Simulation summary

| Formula | Symmetry | Case | Functional | Remark | Result | lab value |
|---|---|---|---|---|---|---|
| HfSi₂N₄ | Pm | - | LDA | - | minimum first-shell coordination distance d_min of Si 1.700 angstrom; first-shell Si bond distance (max.) 1.833 angstrom | - |
| WMo2ReSe8 | P-6m2 | - | GFN1-xTB (tight binding) | doubtful: it relaxed to a cell whose proportions differ from the given one's by over 8% | cell volume per atom 19 Å3/atom | - |
| hafnium niobium nitride (Hf₂Nb₅N₇) | C2/m | - | PBE | - | cell volume per atom 11 Å3/atom | - |
| Al2TaVO8 | P2 | - | PET-OMAD-S (machine-learned potential) | - | compression modulus 215 GPa | - |
| yttrium indium aluminum phosphide (YInAlP₃) | I4mm | - | PET-OMAD-S (machine-learned potential) | - | formation energy per atom -0.6 eV atom⁻¹ | - |
| ordered W₀.₅Mo₀.₅N | Pmm2 | -1.5% strain applied along the [100] axis | LDA | - | cell volume per atom 10 Å3/atom | - |
| ordered Hf₀.₅Ti₀.₅NbSi₄ | Amm2 | - | PBEsol | - | cell volume per atom 15 Å3/atom | - |
| Cu6SnMoS8 | Pm | -1% biaxial strain in the (001) plane | PBEsol | - | a-axis length 6.118 angstrom; unit-cell edge length b 7.379 angstrom; unit cell dimension c 6.461 angstrom; crystal density 4.853 g/cm3; mean NN distance 2.259 angstrom; minimum first-shell coordination distance d_min of Sn 2.416 angstrom | unstrained Cu6SnMoS8 (hemusite): density 4.469 g/cm³ (calculated from X-ray cell) |
| hexagonal VB₂ | - | - | PBEsol | - | DOS within ~0.2 eV of EF 0.394 states/eV per atom; average vF 5.038 10⁵ m/s | - |
| B2 LiAg | - | - | TPSS | - | cell volume per atom 15 Å3/atom | volume 15.90 Å³/atom (diffraction) |
| hafnium tantalum niobium carbide (HfTaNbC₃) | I4mm | - | LAK | - | cell volume per atom 12 Å3/atom | - |
| Cr₃RuCN₃ | P3m1 | - | SCAN | doubtful: it includes the strain energy of another functional's geometry | formation energy per atom -0.2 eV atom⁻¹ | - |
| barium lanthanum bismuth chloride (BaLaBiCl₈) | C2 | - | PBEsol | doubtful | average electron effective mass 1.05 m_0 | - |
| WTe2 | - | sheet, -1.5% uniaxial strain along a shortest lattice vector | SCAN | - | E_vac − E_CBM 3.5 eV | - |
| KNa₂SbI₆ | P4/m | - | PBEsol | doubtful: it includes the strain energy of another functional's geometry | formation energy per atom -0.9 eV atom⁻¹ | - |
| hafnium tin oxide (HfSn₃O₈) | C222 | -0.75% (001) biaxial strain | PBEsol | - | average electron effective mass 0.32 m_0 | - |
| ordered In₀.₂₅Ga₀.₇₅Se₀.₇₅S₀.₂₅ | P3m1 | +2% (0001) biaxial strain, out-of-plane dimension fixed | PBEsol | - | mh* (harmonic average over directions) 0.168 m_0 | - |
| Ti-Mo-Al compound Ti₃MoAl₈ | Amm2 | -0.75% strain applied along the [100] axis | PBEsol | - | DOS within ~0.4 eV of EF 0.559 states/eV per atom; E(ε) − E(0) 0.515 meV/atom; stress along the uniaxial loading direction (positive for tension) -1.200 GPa | - |
| ordered W₀.₂₅Mo₀.₇₅S₂ | Imm2 | +1.5% strain applied along the [100] axis | PBE+D3(BJ) | - | mh* (harmonic average over directions) 0.677 m_0; E(ε) − E(0) 2.476 meV/atom; stress along the uniaxial loading direction (positive for tension) 3.150 GPa | - |
| Hf-Zr-Cr compound HfZr₂Cr | Pmmm | -1% (010) biaxial strain | MACE-MPA-0 (machine-learned potential) | - | E(ε) − E(0) 1.678 meV/atom; average in-plane stress (tensile positive) -1.299 GPa | - |
| ZrMoS4 | P-6m2 | - | rev-vdW-DF2 | - | cell volume per atom 20 Å3/atom | - |
| TiSiO₄ | Cmmm | - | r2SCAN | - | calculated Eg (direct) 1.508 eV | - |
| LiYTe2 | R-3m | - | PW91 | - | mh* (harmonic average over directions) 0.370 m_0 | - |
| CuAlNI | R3m | - | PBE | - | cell volume per atom 19 Å3/atom | - |